r²SCAN + SOC predicts that Co2 N1 Ru1 Zn1 (P4/mmm, #123) has a magnetocrystalline anisotropy constant of -0.65 MJ/m³ and a magnetic anisotropy energy (MAE) of -0.11 meV per magnetic atom.

r²SCAN+rVV10 gives the NbP(001)/YF<sub>3</sub>(010) interface a shortest interatomic distance across the interface of 3.12 Å and an interface dipole of -0.09 eV.

r2SCAN meta-GGA gives Ga3 Ir4 Sc1 (P4/mmm, #123) a principal EFG component V<sub>zz</sub> at the Ir site of 9.91 ×10²¹ V/m² and an EFG asymmetry parameter η at the Ir site of 0.29.

r²SCAN + SOC predicts that Fe1 Ni1 Ru1 V1 (Pmmm, #47) has a μ<sub>orb</sub> of Fe (spins ∥ b) of 0.059 Bohr magnetons, a μ<sub>orb</sub> of Ru (spins ∥ b) of 0.026 Bohr magnetons and an orbital moment of Fe for a-axis magnetisation of 0.055 Bohr magnetons.

r²SCAN+rVV10 gives C<sub>7</sub>H<sub>6</sub>HgI<sub>2</sub>N<sub>2</sub> (P2<sub>1</sub>/c, #14) a principal EFG component V<sub>zz</sub> at the Hg site of 34.4 ×10²¹ V/m², an EFG asymmetry parameter η at the Hg site of 0.55, a modulus of the mercury nuclear quadrupole coupling e²Qq/h of 322 MHz and a highest-frequency Hg NQR line of 169 MHz.

r2SCAN meta-GGA gives Ag1 Al2 Au1 Ca1 (Imm2, #44) a principal EFG component V<sub>zz</sub> at the Au site of -17.5 ×10²¹ V/m², an EFG asymmetry parameter η at the Au site of 0.03, a modulus of the gold nuclear quadrupole coupling e²Qq/h of 232 MHz and a highest-frequency Au NQR line of 116 MHz.

HSE06 + SOC gives In0.3125Al0.3125Ga0.375As0.3125P0.6875/Zn0.6875Mg0.3125S0.1875Se0.8125 on Ge(110) (remark: this method failed a lab check: barrier for electrons) a ΔE<sub>c</sub> (Zn<sub>0.6875</sub>Mg<sub>0.3125</sub>S<sub>0.1875</sub>Se<sub>0.8125</sub> relative to In<sub>0.3125</sub>Al<sub>0.3125</sub>Ga<sub>0.375</sub>As<sub>0.3125</sub>P<sub>0.6875</sub>) of -0.291 eV.

r²SCAN with HSE06 band edges predicts that a Nb<sub>Zr</sub> center in O24 P6 Sr1 Zr4 (R-3, #148) (direct coordinates 0 0 0.36, Wyckoff symbol 6c) has a zero-phonon line (ZPL) for hole capture at q = 0 of 4.22 eV.

r2SCAN meta-GGA predicts that the 197Au Mössbauer parameters of Au2 Ca3 Pd1 Sn3 (P-62m, #189) has a QS(Au) of 3.43 mm/s, a principal EFG component V<sub>zz</sub> at the Au site of 32.3 ×10²¹ V/m² and an EFG asymmetry parameter η at the Au site of 0.00.

r²SCAN+U shifted to the HSE06 gap predicts that Mo1 O8 Sr4 V1 (C2/m, #12) has an optical absorption coefficient for vertical transitions at a wavelength of 589 nm of 28 per μm and an ideal solar cell efficiency for a 0.5 μm thick absorber with direct absorption only of 26.5 %.

r2SCAN meta-GGA predicts that the 197Au Mössbauer parameters of Au1 Cu4 Si1 (Imma, #74) has a QS(Au) of -0.86 mm/s, a principal EFG component V<sub>zz</sub> at the Au site of -8.12 ×10²¹ V/m² and an EFG asymmetry parameter η at the Au site of 0.14.

r2SCAN meta-GGA predicts that Cr3RhIr2 (Imma) has a distance to the convex hull of 13 meV per atom.

r²SCAN+rVV10 predicts that the PtSi(100)/trigonal GeO<sub>2</sub>(10-10) interface has a shortest interatomic distance across the interface of 1.64 Å and an interface dipole of -0.57 eV.

r2SCAN meta-GGA gives Y2Au3Zn6 (P-62m) a principal EFG component V<sub>zz</sub> at the Au site of 16.2 ×10²¹ V/m², an EFG asymmetry parameter η at the Au site of 0.38, a modulus of the gold nuclear quadrupole coupling e²Qq/h of 214 MHz and a highest-frequency Au NQR line of 110 MHz.

MS2 predicts that cubic niobium-tin has a formation energy per atom of -0.26 eV per atom. In the lab, NbSn0.3333 (alloy, Pm-3n) shows a formation enthalpy of -21.59 kJ/mol (298 K, Knudsen effusion mass spectrometry at high temperature).

r²SCAN + SOC predicts that n-type carriers in cinnabar-type mercury selenide (P3<sub>2</sub>21, #154) (remark: The undoped crystal's own electrons and holes change the coefficient by 10 μV/K or more up to 10¹⁸ per cm³ at 900 K, and the second set's often at heavier doping and lower temperature too. Those values hang on the gap, and on giving electrons and holes the same relaxation time. r2SCAN usually makes a gap too narrow. HSE06 gives these bands a gap of 1.40 eV) has a (S²σ/τ)_max at T = 900 K of 42 ×10¹⁰ W/(m K² s).

r²SCAN with HSE06 band edges gives W vacancy in La2W2O9 (P-1) (site 2i at 0.22 0.94 0.27) a zero-phonon line (ZPL) for hole capture at q = -2 of 2.24 eV.

r2SCAN meta-GGA gives Ag3F4 (P63/m) a Curie temperature T<sub>C</sub> of 90 K.

r²SCAN + SOC predicts that Cr1 Fe2 Zn1 (Cmmm, #65) has a magnetocrystalline anisotropy constant of 0.068 MJ/m³, a magnetic anisotropy energy (MAE) of 0.010 meV per magnetic atom, an anisotropy field B<sub>a</sub> of 0.15 T, a magnetic hardness parameter of 0.26 and an upper limit of the energy product of 117 kJ/m³.

r²SCAN + SOC predicts that Cr1 Ga2 (P4/mmm, #123) has a chromium orbital moment m<sub>orb</sub> for S ∥ c of -0.016 Bohr magnetons and an orbital moment of Cr for a-axis magnetisation of -0.016 Bohr magnetons.

r²SCAN+rVV10 predicts that the 193Ir Mössbauer parameters of Cl2 Cs2 F4 Ir1 (I4/mmm, #139) has a QS(Ir) of -7.22 mm/s, a principal EFG component V<sub>zz</sub> at the Ir site of -46.8 ×10²¹ V/m² and an EFG asymmetry parameter η at the Ir site of 0.00.

r²SCAN+rVV10 with HSE06 band edges gives a P<sub>N</sub> center in C<sub>15</sub>H<sub>15</sub>NSe<sub>2</sub> (P-1, #2) (assuming phase equilibrium with the bulk decomposition products) a defect formation energy ΔH<sub>D</sub>,q (q = +2, E<sub>F</sub> = E<sub>V</sub>) of 3.25 eV.

r²SCAN with HSE06 band edges predicts that an Ir<sub>C</sub> center in diamond (carbon) (growth conditions most conducive to defect formation) has a defect formation energy ΔH<sub>D</sub>,q (q = +1, E<sub>F</sub> = E<sub>V</sub>) of 8.25 eV, a defect formation energy ΔH<sub>D</sub>,q (q = 0, E<sub>F</sub> = E<sub>V</sub>) of 11.60 eV, a defect formation energy ΔH<sub>D</sub>,q (q = -1, E<sub>F</sub> = E<sub>V</sub>) of 16.04 eV and a defect formation energy ΔH<sub>D</sub>,q (q = -2, E<sub>F</sub> = E<sub>V</sub>) of 22.30 eV.

r2SCAN meta-GGA gives CoSe (cobalt(II) selenide) (Pmmn, #59) a paramagnetic Curie temperature θ<sub>p</sub> of -236 K.